Calculated properties

crystal, space group, system, functional, remark, result, observed
CaSc2In3, P4/mmm, -, r²SCAN, -, DOS within ~0.4 eV of EF 0.631 states/eV per atom, -
Sc4BiAsSe2, P2/m, "phosphorus substituting for selenium (site 2 of 2), site fraction 1/8", GGA-PBEsol, -, energy of substitution -0.09 eV, -
chromium diarsenide (CrAs2), Cmc21, "(010) face, 5.7 Å thick film", PET-OMat-S (machine-learned potential), -, surface energy γ 0.57 J/m^2, -
Sc4Ag2ZnGa, R-3m, "(11-20) face, 7.1 Å thick film", r2SCAN+SOC, -, calculated E_gap 0.00 eV, -
Ca2RuZn3, R-3m, "Na substituting for Ca, 1 in 8", r²SCAN, -, energy of substitution 0.65 eV, -
Ru2Ni3Pt5Pd2, Imm2, -, PET-OMat-S (machine-learned potential), -, transverse elastic wave velocity in the polycrystal 2.408 km/s; θD^el 332.1 K, -
Hf2Zr3N4, P-3m1, "(10-10) surface, 5.6 Å film", r2SCAN+SOC, -, calculated E_gap 0.00 eV, -
In2B2As3Sb, Cm, "(010) face, 3.7 Å thick film", HSEsol, doubtful: this k-mesh is coarse for a metal, ionization energy 5.37 eV, -
MgNiIn5, P4/mmm, "calcium substituting for magnesium, site fraction 1/4", r2SCAN+SOC, -, energy of substitution -1.62 eV, -
RuRh3Co2, P3m1, -, GGA-PBEsol, -, C13 171.9 GPa; C33 473.7 GPa; C44 95.77 GPa; largest on-site spin moment 1.734 Bohr magnetons; Poisson's ratio (Hill) 0.300; longitudinal sound velocity vl (polycrystalline) 6.199 km/s, -
CuC4N3, Ima2, -, r2SCAN+D3(BJ), doubtful: it relaxed to a cell whose proportions differ from the given one's by over 8%, enthalpy of formation 0.37 eV per atom, -
Ge2Si9C, Cm, -, r2SCAN+rVV10, -, calculated max. energy gap near EF 0.529 eV; calculated energy separation between the highest filled and lowest empty states 0.529 eV, -
Co2Pt2Cu3, C2/m, -, HSE, -, calculated E_gap 0.00 eV, -
pentacopper silicide (Cu5Si), P-62m, "neutral silicon vacancy, 36 atoms/cell", vdW-DF2, -, DOS within ~0.4 eV of EF 0.299 states/eV per atom, -
FeBiO4, Cmmm, -, HSE, doubtful, calculated E_gap 1.07 eV, -
Ta2W2O11, R-3m, "sheet, 2 layers", GGA-PBEsol, -, E_vac − E_CBM 5.99 eV, -
Mg3Pt2PdGa3, P-62m, "(10-10) face, 12.0 Å thick film", r²SCAN, -, calculated E_gap 0.00 eV, -
tricopper phosphide (Cu3P), P63cm, "sulfur substituting for phosphorus, site fraction 1/6", r²SCAN, doubtful: this method may have relaxed the cell to another structure than the given one, DOS within ~0.4 eV of EF 0.171 states/eV per atom, -
FrGaS2, C2/c, "(001) face, 5.4 Å thick film", TASK, -, calculated E_gap 4.35 eV, -
YNi2Cu4, I4/mmm, "(101) face, 11.3 Å thick film", HSE12s+SOC, -, DOS within ~0.2 eV of EF 0.371 states/eV per atom, -
Ag5Cu, Cm, -, PET-MAD-S 1.6 (machine-learned potential), -, compression modulus 90 GPa, -
Sr2CaO3, P-3m1, "(10-10) surface, 6.1 Å film", GGA-PBEsol, -, surface energy γ 1.50 J/m^2, -
L21 MnPd2In, -, -, r²SCAN, -, lattice parameter a 6.376 angstrom; density ρ 9.803 g/cm³; mean nearest-neighbor separation 2.761 angstrom; separation of the closest pair of atoms 2.761 angstrom, "a = 6.373 Å (polycrystal, X-ray diffraction)"
CsPbCl2Br, P4/mbm, -, optB86b-vdW, -, calculated Eg^dir 2.022 eV, "CsPbCl2Br (alloy, Pnma): band gap 2.88 eV"